First-principles data

r2SCAN+rVV10 run on Ba1 O3 (Aea2), (120)-oriented surface (remark: may be polar) finished: surface formation energy = 0.78 J/m2
HSE06+D3 run on Sn2 Te3 (R-3m) finished: τ_4ph⁻¹/τ_tot⁻¹ for heat-carrying phonons at room temperature (HSE06, Boltzmann equation) = 8.0 %, thermal-conductivity-weighted median phonon mean free path at room temperature from HSE06 BTE calculations = 13.4 nm
optB86b-vdW run on La2N (R-3m) finished: calculated density = 6.31 g/cc, energy relative to competing phases = 45 meV atom⁻¹, N(EF) = 1.14 per eV per atom
r2SCAN run on N1 Zr2 (P42/mnm) finished: width of the hyperbolic energy window = 0.00 eV, C* value in CIELAB colour space = 2, CIELAB L* = 72, a* (+ red, − green) = -1, CIELAB b* = 2, minimum ħω_p over polarizations = 3.17 eV
r2SCAN+U+rVV10 run on Ba4 C1 Ca1 Cu2 O9 (Amm2) finished: magnetic moment per atom = 0.00 Bohr magnetons per atom
Boltzmann equation in r2SCAN+rVV10 run on Bi2 Ca2 Se5 (P-3m1) finished: relative coherence contribution to the lattice thermal conductivity at room temperature (BTE, r2SCAN) = 6.55 %, r2SCAN Boltzmann-transport lattice thermal conductivity anisotropy (highest/lowest direction) at room temperature = 4.05, κ_lat along the lowest-conductivity axis (T = 300 K, BTE, r²SCAN) = 0.79 W/mK, mean phonon Γ/ω at room temperature (r2SCAN BTE) = 1.94 %, r2SCAN BTE lattice thermal conductivity at room temperature, averaged over x, y and z = 2.38 W/mK
r2SCAN+rVV10 run on Sc2Ni2In (P4/mbm), (100) surface, no spin finished: workfunction = 3.45 eV
r2SCAN run on CrSi2-type niobium digermanide finished: enthalpy of formation = -0.33 eV/atom [measured: formation enthalpy -20.8 kcal/mol (298 K)]
r2SCANh run on pyrochlore Lu2V2O7 (Fd-3m) finished: maximum atomic magnetic moment μ_max = 0.83 μ_B, magnetisation μ0M = 0.19 T, energy of the lowest non-ferromagnetic order relative to the ferromagnetic state = 7 meV per magnetic atom [measured: ordered moment 0.95 μB (powder, for V, 5 K, SQUID saturation moment per V), net moment 0.176 μB/atom (at 5 K, by magnetisation measurements, on a polycrystal)]
r2SCAN+rVV10 run on Ag3 Sb1 Te4 (C2/m) finished: calculated density = 7.58 g/cc, energy relative to competing phases = 22 meV atom⁻¹, cohesive energy = 2.86 eV/atom, N(EF) = 0.40 per eV per atom
r2SCAN run on thortveitite-type In2Ge2O7 (C2/m), (001) surface finished: surface formation energy = 1.16 J/m2
HSE06 run on zinc germanate (Zn2GeO4) (Imma) finished: calculated band gap = 3.24 eV [measured: Zn2GeO4 (R-3): band gap 4.68 eV]
r2SCAN run on BiRhTe (P213) finished: enthalpy of formation = -0.42 eV/atom
r2SCAN run on Hf1 N5 Y5 (C2/m), (20-1)-oriented surface finished: surface formation energy = 1.15 J/m2
r2SCAN run on B3 C4 Tm4 (P-1) (remark: 4f moments left out) finished: magnetic moment per atom = 0.00 Bohr magnetons per atom
r2SCAN+rVV10 run on B1 O2 Sc1 Se1 (Cmc21) finished: enthalpy of formation = -2.55 eV/atom
HSE06 run on Bi1 Gd1 O3 (R-3) finished: calculated band gap = 3.89 eV [measured: Bi1 Gd1 O3 (fluorite-type cubic, Fm-3m): band gap 2.25 eV (powder, UV-Vis diffuse reflectance)]
G0W0 from r2SCAN (with r2SCAN's spin-orbit coupling added) run on N3 V1 Zn2 (Cmc21) finished: calculated minimum direct band gap (G0W0+SOC) = 2.58 eV, calculated minimum direct gap minus fundamental gap from G0W0 with spin-orbit coupling = 0.22 eV
Meep, on r2SCAN+rVV10 with the gap of HSE06 run on Ag3 K1 Te2 (C2/m) finished: polarization extinction ratio (PER) of the wire grid at 193 nm = 17.5 dB, wire grid polarizer transmission (193 nm) = 27 %
r2SCAN run on Sr6HfO8 (Fm-3m) finished: average volume per atom = 17.3 Å³/atom
r2SCAN run on copper magnesium tin sulfide (Cu2MgSnS4) (P-42m) finished: aa component of the lattice thermal conductivity tensor at room temperature (BTE with r2SCAN force constants) = 6.21 W/mK, b-axis κl at room temperature obtained by solving the BTE with the r²SCAN functional = 6.21 W/mK, κph ∥ c (300 K, BTE, r2SCAN) = 5.71 W/mK, phonon MFP at 50% of cumulative κL at room temperature from the Boltzmann transport equation with r2SCAN = 125.1 nm, isotropic average of the lattice thermal conductivity tensor at room temperature without isotopic disorder (phonon Boltzmann equation, r2SCAN meta-GGA) = 6.10 W/mK, four-phonon contribution to the total scattering rate of heat-carrying phonons at room temperature (BTE, r2SCAN) = 16.6 %
r2SCAN run on ordered Mg0.75Zn0.25S (I-42m) finished: aa component of the lattice thermal conductivity tensor at room temperature (BTE with r2SCAN force constants) = 16.63 W/mK, b-axis κl at room temperature obtained by solving the BTE with the r²SCAN functional = 16.63 W/mK, κph ∥ c (300 K, BTE, r2SCAN) = 15.20 W/mK, phonon MFP at 50% of cumulative κL at room temperature from the Boltzmann transport equation with r2SCAN = 91.5 nm, isotropic average of the lattice thermal conductivity tensor at room temperature without isotopic disorder (phonon Boltzmann equation, r2SCAN meta-GGA) = 16.95 W/mK, four-phonon contribution to the total scattering rate of heat-carrying phonons at room temperature (BTE, r2SCAN) = 8.6 %
r2SCAN+rVV10 run on C1 Hf3 S3 (P21/m) finished: average volume per atom = 17.4 Å³/atom
r2SCAN run on BaPt5Ge2 (Immm), (103) surface finished: workfunction = 3.98 eV
r2SCAN+rVV10 run on As1 Ba1 F1 (Cmcm) finished: magnetic moment per atom = 0.00 Bohr magnetons per atom
r2SCAN run on Ca4HfZrO8 (Pbam) finished: shear modulus of elasticity = 75 GPa, Young's modulus = 189 GPa
r2SCAN+rVV10 run on Au1 Bi2 (Pa-3) finished: enthalpy of formation = 0.00 eV/atom
r2SCAN run on Ge1 La1 Sn1 (Cmcm) finished: ratio of the second-largest to the largest principal plasma energy = 0.78, flat-surface solar absorptance = 46 %, daylight transmittance at a film thickness of 10 nm = 32 %, −ε′/ε″ (633 nm) = 0.00, reflectance at 633 nm = 51 %, reflectance difference between polarizations at 633 nm = 18 points
HSE06 run on Mg5Se4S (Immm) finished: calculated smallest valence-to-conduction band separation at the same k-point = 2.69 eV
HSE06 run on Ag1 Ba2 O4 Sc1 (P4/mmm) finished: enthalpy of formation = -2.55 eV/atom
r2SCAN run on C14 TiZn2 (P63/mmc), (0001)-oriented surface finished: surface formation energy = 1.76 J/m2
HSEsol run on As1 In1 S1 (P21/m) finished: magnetic moment per atom = 0.00 Bohr magnetons per atom